First-principles data

| Compound | Space group | Case | Theory | Remark | Result | experimental value |
|---|---|---|---|---|---|---|
| SnSi6C7 | R3m | (0001)-plane biaxial strain: +2% | LAK | - | calculated E_g^dir 3.232 eV | - |
| Si5CGe4 | R3m | uniaxial ε_[0001] = +2%, ε_⊥ = 0 | r2SCAN meta-GGA | - | DOS near E_F (about ±0.2 eV) 0.054 states/eV per atom; strain-induced change in total energy 5.099 meV atom⁻¹; stress along the uniaxial loading direction (positive for tension) 4.280 GPa | - |
| NiAg | R-3m | +2% biaxial strain in the (11-20) plane | DFT (PBEsol) | - | electronic density of states at the Fermi level N(E_F) 1.053 states/eV per atom; ⟨v_F⟩ 3.268 10⁵ m/s | - |
| lithium iron(II) phosphate | Fdd2 | - | r2SCAN meta-GGA | - | calculated band-gap energy 0.92 eV | - |
| Zn2Ta | Fd-3m | in the MgZn2 lattice | DFT (PBEsol) | - | mean distance to the closest neighbouring atom 2.713 angstrom; mean distance between the tantalum site and the 16 closest atoms 3.041 angstrom | - |
| Al12NbTaTi2 | Pmmm | uniaxial [100] strain of +1% | r2SCAN meta-GGA | - | a-axis length 3.862 angstrom; lattice parameter b 7.619 angstrom; c-axis length 8.555 angstrom; theoretical density 4.574 g/cm^3; mean distance to the closest neighbouring atom 2.711 angstrom; shortest Al–neighbor distance in the first coordination shell 2.709 angstrom | - |
| β-GaAlO3 | C2/m | - | HSE06@PBE | - | calculated band-gap energy 4.76 eV | GaAlO3 (alloy, R-3c): band gap 6.45 eV (film, XPS energy-loss onset) |
| NiCuCoTi | P4mm | - | PET-OMat-S (machine-learned potential) | without LO-TO splitting | highest Γ-point phonon frequency 254 cm⁻¹ | - |
| WZrSnS6 | P3m1 | in the SnZrWSe6 lattice | rev-vdW-DF2 | - | mean distance to the closest neighbouring atom 2.559 angstrom; mean distance between the sulfur site and the 3 closest atoms 2.559 angstrom | - |
| InY3N4 | C2/c | - | MACE-MPA-0+D3(BJ) (machine-learned potential) | - | E_rel (reference: C2/m ordering, 42% unlike pairs) -2.994 meV atom⁻¹ | - |
| cobalt monoaluminide | R-3m | - | DFT (PBEsol) | - | magnetization M 0.33 μB per atom | - |
| NbTaAsP | Pc | (010)-plane biaxial strain: +1.6% | DFT (PBE) | - | a-axis length 4.892 angstrom; lattice parameter b 4.792 angstrom; c-axis length 6.366 angstrom; theoretical density 9.155 g/cm^3; mean distance to the closest neighbouring atom 2.573 angstrom; shortest Ta–neighbor distance in the first coordination shell 2.583 angstrom | - |
| In5GaAs6 | Cm | - | r2SCAN meta-GGA | - | V/N 27.5 A^3/atom | - |
| TiHfSr2O6 | Amm2 | +3% (001) biaxial strain, out-of-plane dimension fixed | BLYP+U | - | electron effective mass m* 1.31 mₑ | - |
| AlB5P6 | Amm2 | at a pressure of 2 GPa | PBE+D3(BJ) | - | V/N 15.4 A^3/atom | - |
| MoInCsS4 | F-43m | - | r2SCAN meta-GGA | - | V/N 54.7 A^3/atom | - |